Crystal	Space group	System	Functional	Remark	Result	measured
tetragonal Fe3CoPd2	P4/mmm, No. 123	-	r2SCAN	-	net magnetization 1.98 μB per atom	-
CuPt-ordered InGaP2	R3m	+2% biaxial strain in the (10-10) plane	r2SCAN	-	calculated minimum direct band gap 0.821 eV	unstrained Ga0.5In0.5P (CuPt-ordered, R3m): band gap = 1.85 eV (298 K, ordered alloy, smallest gap observed)
trigonal RbHgBiF6	P312, No. 149	-	r2SCAN+D3(BJ)	-	average high-frequency dielectric constant 2.367; mean long-wavelength refractive index 1.538; extraordinary minus ordinary refractive index -0.163	-
monoclinic MgCdSn2O6	Pm, No. 6	-	AK13	-	electron effective mass m* 0.39 m_e	-
cubic VMnFeSn	F-43m, No. 216	-	PET-OMat-S (machine-learned potential)	-	polycrystalline P-wave velocity 6.043 km/s; aggregate shear-wave velocity V_S 3.204 km/s; Debye temperature (elastic) 449.8 K	-
triclinic CdZnSi2SbP3	P1, No. 1	under 4 GPa	HSE06	-	longest Si–neighbour distance in the first coordination sphere 2.503 Å; volume strain ε_V -4.634 %	-
SnPtS2Se2	Imm2	-	r2SCAN+rVV10	-	calculated minimum direct band gap 0.927 eV	-
monoclinic Ge2PN3	P21, No. 4	-	PET-OMAD-S (machine-learned potential)	doubtful: it relaxed to a cell whose proportions differ from the given one's by over 8%	aggregate shear-wave velocity V_S 3.553 km/s; Debye temperature (elastic) 509.1 K	-
tetragonal TiAuGa2	P4/mmm, No. 123	keeping the TiAuAl2 lattice	BLYP	-	DOS within ~0.2 eV of E_F 0.507 states/eV per atom; Fermi-surface average of v_F 4.526 10⁵ m/s	-
tetragonal CsRbLi2Te2	P4mm, No. 99	-	PBEsol on HSE06 bands + SOC	-	electron mobility (directional average, 300 K) 95.70 cm2/V·s; electron mobility (⊥ c, 300 K) 96.90 cm2/V·s; μ_e,∥c (300 K) 93.31 cm2/V·s	-
SiGe4C	P3m1	-	HISS	-	calculated E_g 0.00 eV	-
monoclinic LuSbO4	P21/c, No. 14	-	PBEsol	-	lowest ω_opt(Γ) (< 0 if imaginary) 70.00 cm⁻¹; average high-frequency dielectric constant 4.482; mean long-wavelength refractive index 2.117	-
cubic CsRbTe	F-43m, No. 216	-	r2SCAN+rVV10	-	electron effective mass m* 0.32 m_e	-
cubic ZrCoCuZn	F-43m, No. 216	-	MACE-MPA-0 (machine-learned potential)	without LO-TO splitting	maximum zone-center phonon frequency (no LO-TO splitting) 199 cm⁻¹	-
rhombohedral NbS2	R-3m, No. 166	-	LDA	-	DOS within ~0.2 eV of E_F 0.548 states/eV per atom; Fermi-surface average of v_F 4.718 10⁵ m/s	-
hexagonal Zr3V3SiAs2	P-62m, No. 189	-	HSE06	-	DOS within ~0.2 eV of E_F 0.220 states/eV per atom; degree of spin polarisation around E_F -86.41 %; maximum local spin moment 1.884 μB	-
rhombohedral RbAuICl	R3m, No. 160	-	LDA	-	electron effective mass m* 0.53 m_e	-
orthorhombic SrMg4	Fmmm, No. 69	-	HSE12s	-	atomic volume 30.3 A^3/atom	SrMg4 (P63/mmc): volume = 30.15 Å³/atom (diffraction)
hexagonal In2Sb	P63/mmc, No. 194	keeping the In2Bi lattice	TM	doubtful	DOS within ~0.2 eV of E_F 0.354 states/eV per atom	-
tetragonal CaMgS2	P4/mmm, No. 123	+2.4% biaxial strain parallel to (001)	LC-ωPBE	-	calculated E_g 8.06 eV	-
trigonal PtSSe	P3m1, No. 156	under 2 GPa	rev-vdW-DF2	-	DOS within ~0.4 eV of E_F 0.250 states/eV per atom	-
monoclinic Ca3Al2As4	C2/c, No. 15	+2.4% (010) biaxial strain, out-of-plane dimension fixed	r2SCAN	-	calculated E_g 1.54 eV	-
trigonal Cd4Zn4S7Se	P3m1, No. 156	-	r2SCAN+SOC	-	reciprocal of the direction-averaged inverse hole effective mass 0.444 m_e	-
tetragonal ZrRuNiSi2	I-4m2, No. 119	-	r2SCAN-L	-	E_form -0.73 eV atom⁻¹	-